First-principles data

We ran hybrid DFT (HSE06) on Ag2Ca5N2 in C2/m and found that its calculated electronic band gap is 0.00 eV.
We ran hybrid DFT (HSE06) on Mo2PmRbO8 in P-3m1 (remark: 4f levels left out) and found that its calculated electronic band gap is 5.55 eV.
We ran DFT (r2SCAN) on Au2Pt in R-3m and found that its calculated electronic band gap is 0.00 eV.
We ran hybrid DFT (HSE06) on TcAgF6 in R-3 and found that its calculated electronic band gap is 0.72 eV.
We ran hybrid DFT (HSE06) on TiSrO3 in P4mm and found that its calculated electronic band gap is 3.36 eV. In experiments on TiSrO3 (cubic perovskite, Pm-3m), the band gap is 3.2 eV.
We ran hybrid DFT (HSE06) on Sr10Co2Fe3Mo5O30 in P-1 and found that its calculated electronic band gap is 1.19 eV.
We ran hybrid DFT (HSE06) on K2Zn(SO4)2·6H2O in P2_1/c and found that its calculated electronic band gap is 6.93 eV.
When SnZnTl2Te4 in I-42m is calculated with hybrid DFT (HSE06), the calculated electronic band gap is 0.78 eV.
When C20H39N5O7 in P1 is calculated with hybrid DFT (HSE06), the calculated electronic band gap is 5.92 eV.
We ran hybrid DFT (HSE06) on Cs4PoO5 in I4 and found that its calculated electronic band gap is 2.74 eV.
When V3SiS6 in P63/mcm is calculated with hybrid DFT (HSE06), the calculated electronic band gap is 0.81 eV.
We ran hybrid DFT (HSE06) on KAsF6 in R-3m and found that its calculated electronic band gap is 7.96 eV.
When YTbK2Te4 in P2/m is calculated with hybrid DFT (HSE06) (remark: 4f levels left out), the calculated electronic band gap is 1.93 eV.
We ran hybrid DFT (HSE06) on Cu2CaSiS4 in I-42m and found that its calculated electronic band gap is 3.04 eV.
When Ga2NaRbCl8 in R-3 is calculated with hybrid DFT (HSE06), the calculated electronic band gap is 6.08 eV.
We ran hybrid DFT (HSE06) on AlGaSrTe4 in P4/nbm and found that its calculated electronic band gap is 1.56 eV.
We ran hybrid DFT (HSE06) on HgPbTl2Cl4 in C2/m and found that its calculated electronic band gap is 2.24 eV.
When CuPdO3 in Cmmm is calculated with r²SCAN+U, the calculated electronic band gap is 0.24 eV.
We ran hybrid DFT (HSE06) on NbPrRa2O6 in C2/m (remark: 4f levels left out) and found that its calculated electronic band gap is 4.42 eV.
When LiNb3O8 in Cmcm is calculated with hybrid DFT (HSE06), the calculated electronic band gap is 4.15 eV. Measurements on LiNb3O8 (P21/c) find a band gap of 3.76 eV (powder, diffuse reflectance).
We ran DFT (r2SCAN) on Al3Pt12Mn in P4/mmm and found that its calculated electronic band gap is 0.00 eV.
When YMgInSe3 in Cmcm is calculated with hybrid DFT (HSE06), the calculated electronic band gap is 2.23 eV.
We ran DFT (r2SCAN) on Ga2PtRhSr in P4/nmm and found that its calculated electronic band gap is 0.00 eV.
We ran hybrid DFT (HSE06) on Na(O2)F2 in P-1 and found that its calculated electronic band gap is 1.97 eV.